First-principles data

[DFT (PBEsol)] L10 AuCu (P4/mmm): DOS near E_F (about ±0.2 eV) = 0.279 states/eV per atom, mean Fermi velocity ⟨v_F⟩ = 9.571 10⁵ m/s, Voigt–Reuss–Hill shear modulus = 45.32 GPa, modulus of elasticity (Hill average) = 125.2 GPa, elastic tensor component C11 = 243.7 GPa, elastic tensor component C12 = 137.6 GPa [experimental value: AuCu (fcc, Fm-3m): Young's modulus = 102.97 GPa (polycrystal)]
[PBE+D3(BJ)] cubic ordered Na0.75Li0.25Cl (Pm-3m): average volume per atom = 20 A^3/atom
[HSE06 hybrid DFT] ZnTe (F-43m), -1.5% biaxial strain in the (001) plane: theoretical band-gap energy = 2.3 eV [experimental value: unstrained ZnTe (cubic, F-43m): band gap = 2.26 eV (300 K)]
[PET-OMat-S (machine-learned potential)] rhombohedral WMoN (R3m): average volume per atom = 12 A^3/atom
[DFT-LDA] zinc blende ZnSe: average volume per atom = 22 A^3/atom [experimental value: volume = 22.55 Å³/atom (diffraction)]
[DFT (PBEsol)] NiAs-type rhodium monotelluride (remark: doubtful): heat of formation = -0.3 eV atom⁻¹
[DFT-LDA] defect chalcopyrite cadmium aluminum selenide (I-4): average volume per atom = 24 A^3/atom [experimental value: volume = 25.20 Å³/atom (diffraction)]
[DFT (PBE)] tetragonal TiRuAgAl (I-4m2): average volume per atom = 15 A^3/atom
[r2SCAN meta-GGA] cubic TaWVRu (F-43m): heat of formation = -0.2 eV atom⁻¹
[DFT-LDA] zinc blende cadmium selenide, [001] axis strained uniaxially by -0.8%: theoretical direct gap E_g,dir = 0.534 eV [experimental value: unstrained CdSe (sphalerite, F-43m): band gap = 1.7 eV (300 K, direct)]
[DFT (PBEsol)] trigonal TiTaN (P3m1): heat of formation = -1.3 eV atom⁻¹
[DFT (PBEsol)] monoclinic Cu3AlIn2O6 (C2/m) (remark: doubtful): mean high-frequency relative permittivity = 5.512, long-wavelength refractive index n_∞ averaged over polarisation directions = 2.348